| Formula | Space group | Case | Functional | Remark | Result | measured |
|---|---|---|---|---|---|---|
| W₂VMo | F4̄3m, no. 216 | - | WC | - | formation energy -0.10 eV per atom | - |
| Mg3ZnO4 | Imm2 | at 12 GPa | DFT (PBEsol) | - | atomic volume 10.3 Å³/atom | - |
| Ga₂InAsNSb | P1, no. 1 | - | SevenNet-l3i5 (machine-learned potential) | - | Voigt–Reuss–Hill shear modulus 18.50 GPa; VRH Young's modulus 49.36 GPa; highest Gamma-point phonon wavenumber of the calculated cell 390.9 cm-1; ν (Hill average) 0.334; longitudinal wave velocity of the polycrystalline aggregate 3.575 km/s; vt (polycrystal) 1.786 km/s | - |
| SnIrTa | F4̄3m, no. 216 | - | HSE06 hybrid DFT | - | B0 204 GPa | - |
| TiY₂LaO | P4/mmm, no. 123 | - | SCAN | - | electronic density of states near the Fermi level (within about 0.2 eV) 1.194 states/eV per atom | - |
| HgCd₂MgTe₄ | P4̄2m, no. 111 | at 2 GPa | HSE06 hybrid DFT | - | a-axis length 6.432 angstrom; cell length c 6.452 angstrom; ρ 5.974 g/cm3; mean nearest-neighbour (NN) spacing 2.771 angstrom; shortest Mg–neighbor distance in the first coordination shell 2.754 angstrom; distance from Mg to its farthest first-shell neighbor 2.754 angstrom | - |
| In₃PSb₂ | P3m1, no. 156 | - | DFT (PBEsol) | without LO-TO splitting | maximum zone-center phonon frequency (no LO-TO splitting) 305 cm-1 | - |
| wurtzite CdO | - | - | DFT (PBEsol) | without LO-TO splitting | maximum zone-center phonon frequency (no LO-TO splitting) 436 cm-1 | CdO (rocksalt, Fm-3m): highest zone-centre phonon = 262 cm⁻¹ (infrared measurements) |
| GaKCs₃I₅ | P1, no. 1 | - | DFT (PBEsol) | - | atomic volume 49.1 Å³/atom | - |
| Sr2Li2HfSe5 | C2/m | - | DFT (PBEsol) | without LO-TO splitting | maximum zone-center phonon frequency (no LO-TO splitting) 415 cm-1 | - |
| AgGaS2 | R3m | - | DFT-LDA | - | lowest zone-center optical phonon frequency (negative if imaginary) 16.34 cm-1 | - |
| YSc₂N₃ | Pmmn, no. 59 | - | DFT (PBEsol) | - | atomic volume 12.2 Å³/atom | - |